DFT (PBEsol) run on orthorhombic ordered AlP0.25As0.5Sb0.25 [Pmm2] finished: calculated min. direct gap = 0.670 eV
optB88-vdW run on cubic HfO3Sr [Pm-3m], uniaxial strain ε = -1.6% along [110] finished: calculated min. direct gap = 4.137 eV [observed: HfO3Sr (Pnma): band gap = 6.1 eV (film, spectroscopic ellipsometry)]
hybrid DFT (HSE06) run on half-Heusler GeHfPt finished: calculated min. direct gap = 2.348 eV
DFT (LDA) run on monoclinic BeCd4Se2Te3 [Cm], uniaxial strain ε = +1% along [001] finished: calculated min. direct gap = 0.402 eV
GW (G0W0@PBE) run on Sn2SSe3 [P3m1] finished: calculated min. direct gap = 1.402 eV
PBE0 run on rhombohedral ordered PbZr0.5Ti0.5O3 [R3m], uniaxial strain ε = -3% along [0001] finished: calculated min. direct gap = 4.808 eV
optB88-vdW run on monoclinic O6Si2Sn [C2], (001) in-plane biaxial strain of +1.5% finished: calculated min. direct gap = 3.507 eV
LAK run on monoclinic ordered Ge0.3Si0.7 [Cm], +2.4% axial strain along [100] at fixed cross-section finished: calculated min. direct gap = 1.125 eV
r²SCAN+D4 run on MgZnO2 [P3m1], +2% uniaxial strain along [0001] finished: calculated min. direct gap = 2.043 eV [observed: MgZnO2 (alloy, P63mc): band gap = 4.5 eV (film)]
HSE06@PBE run on tetragonal O4Sn3Zn [P4mm] finished: calculated min. direct gap = 2.292 eV
DFT (PBEsol) run on sulvanite Cu3NbS4, uniaxial strain ε = +1% along [001] finished: calculated min. direct gap = 2.060 eV
DFT (PBE) run on ZB InP, under biaxial strain of +2% in the (001) plane, other dimensions fixed finished: calculated min. direct gap = 0.167 eV [observed: unstrained InP (zincblende, F-43m): band gap = 1.41 eV (0 K)]
hybrid DFT (HSE06) run on rhombohedral ordered LiTa0.5Nb0.5O3 [R3], under +4.5% shear between [1-100] and [11-20] finished: calculated min. direct gap = 4.942 eV
DFT (PBE) run on tetragonal Cu2S4TiZn [I-4] finished: calculated min. direct gap = 1.028 eV
vdW-DF-cx run on tetragonal ordered Sr0.5Ca0.5SnO3 [P4/mmm] finished: calculated min. direct gap = 0.949 eV
PW91 run on rhombohedral ordered In0.5Al0.5P0.5As0.5 [R3m] finished: calculated min. direct gap = 0.754 eV